DFT results

Formula & Space group & Method & Stiffness matrix element C33 [GPa] & Stiffness matrix element C44 [GPa] & Stiffness matrix element C66 [GPa] & experiment \\
\hline
beta-brass (CuZn) & - & vdW-DF3-opt2 & 130 & 84.2 & 84.2 & C44 = 82.4 GPa (298 K, adiabatic) \\
orthorhombic Br3CsPb & Pnma & BEEF-vdW & 19.4 & 5.5 & 6.3 & - \\
chalcopyrite As2SnZn & - & vdW-DF3-opt2 & 85.1 & 40.7 & 40.9 & - \\
rhombohedral Sb2Te3 & R-3m & vdW-DF-cx & 48.5 & 34.1 & 30.1 & - \\
chalcopyrite GeP2Zn & I-42d & rev-vdW-DF2 & 121 & 63.6 & 62.8 & - \\
rhombohedral Bi2Te3 & - & vdW-DF-cx & 36.7 & 27.3 & 26.0 & C33 = 47.68 GPa (single crystal, 300 K), C44 = 27.38 GPa (single crystal, 300 K, sound velocity), C66 = 23.35 GPa (single crystal, 300 K, sound velocity) \\
CsCl-type FeTi & - & OFR2 & 426 & 89.9 & 89.9 & C44 = 74.9 GPa (B2 (CsCl type), ultrasonic resonance and velocity) \\
Cd2SiO4 & Fddd & B3LYP & 272 & 25.3 & 38.3 & - \\